First-principles data

B20 CoSi (P2₁3) | HSEsol | volume: 10.2 Å³/atom
Pd2ZrIn (Fm-3m) | r2SCANh | volume: 17.7 Å³/atom
Heusler Co2MnSi (Fm-3m) | r2SCAN+D4 | spin moment of Co: 1.09 μB | spin moment of Mn: 3.07 μB; vs experiment: ordered moment = 0.75 μB (Heusler, for Co), ordered moment = 3.57 μB (Heusler, for Mn)
CsYTe₃O₈ (R-3) | vdW-DF3-opt2 | volume: 17.2 Å³/atom; vs experiment: volume = 17.48 Å³/atom (298 K, diffraction)
Tl₃AsSe₃ (R3m) | RPBE (remark: it relaxed far from the starting structure) | volume: 41.1 Å³/atom; vs experiment: volume = 28.50 Å³/atom (diffraction)
MgSiO₃ ilmenite | PBEsol | elastic constant C33: 348 GPa | elastic constant C44: 101 GPa | elastic constant C66: 144 GPa; vs experiment: C33 = 382 GPa (ilmenite structure, 298 K), C44 = 104 GPa (single crystal, Brillouin spectroscopy at room conditions), C66 = 152 GPa (ilmenite, single crystal)
Ba2TiGe2O8 (Cmm2) | r2SCAN0 | volume: 15.6 Å³/atom; vs experiment: volume = 15.61 Å³/atom (diffraction)
Y2Mo4O15 (P21/c) | LDA | formation energy: -2.68 eV/atom
rock-salt LiH | PET-OMat, harmonic, on a structure that the potential relaxed and DFT didn't | TO phonon at Γ: 604 cm⁻¹; vs experiment: zone-centre TO phonon = 590 cm⁻¹ (NaCl type, infrared reflectivity oscillator fit)
CsCeCdSe₃ (Cmcm) | HSE06 | formation energy: -1.61 eV/atom
CaF₂ (Fm-3m) | optB88-vdW | formation energy: -4.20 eV/atom; vs experiment: formation enthalpy = -1228 kJ/mol (fluorite, 298.15 K)
BaGd₂ZnO₅ (Pnma) | r2SCAN0 | formation energy: -3.11 eV/atom
monoclinic NiP2 (C2/c) | r2SCAN-L | lattice constant a: 6.527 Å | lattice constant b: 5.600 Å | lattice constant c: 5.619 Å | cell angle β: 119.47 degrees; vs experiment: a = 6.374, b = 5.616, c = 5.629 Å (single crystal, 100 K, single-crystal X-ray diffraction, on the paper's own axes)
CaPtO3 (Cmcm) | vdW-DF-cx | elastic constant C33: 320 GPa | elastic constant C44: 69.2 GPa | elastic constant C66: 90.8 GPa
paramelaconite (Cu₄O₃) | BEEF-vdW | formation energy: -0.51 eV/atom
RbAuCl₄ (C2/c) | LDA | volume: 26.0 Å³/atom; vs experiment: volume = 29.33 Å³/atom (diffraction)
FeAl (Pm-3m) | r2SCAN, Reuss's bound, as under hydrostatic pressure | bulk modulus: 103 GPa; vs experiment: bulk modulus = 152 GPa (B2)
Re₂P (Pnma) | r2SCAN0 | volume: 13.3 Å³/atom; vs experiment: volume = 13.62 Å³/atom (diffraction)
Be₄B (P4/nmm) | RPBE | elastic constant C33: 298 GPa | elastic constant C44: 166 GPa | elastic constant C66: 106 GPa
zero-dimensional perovskite Cs₄PbBr₆ | PBE+D3 | lattice constant a: 13.729 Å | lattice constant c: 17.326 Å; vs experiment: a = 13.722, c = 17.299 Å (293 K, diffraction)
Cs2Ba3(P2O7)2 (P212121) | vdW-DF3-opt2 | volume: 17.5 Å³/atom; vs experiment: volume = 17.60 Å³/atom (296 K, diffraction)
hexagonal LaBr₃ | PET-OMATPES (a learned potential that was trained on r2SCAN), at its own relaxed structure and not DFT's | formation energy: -2.31 eV/atom; vs experiment: formation enthalpy = -907.2 kJ/mol, or -2.351 eV/atom
BaZnF₄ (Cmc2₁) | r2SCAN+D4 | lattice constant a: 4.210 Å | lattice constant b: 14.434 Å | lattice constant c: 5.800 Å; vs experiment: a = 4.197, b = 14.551, c = 5.842 Å (200 K, diffraction, on the paper's own axes)
ZnCr2O4 (Fd-3m) | HSE06+D3 | highest phonon at Γ with LO-TO splitting: 737 cm⁻¹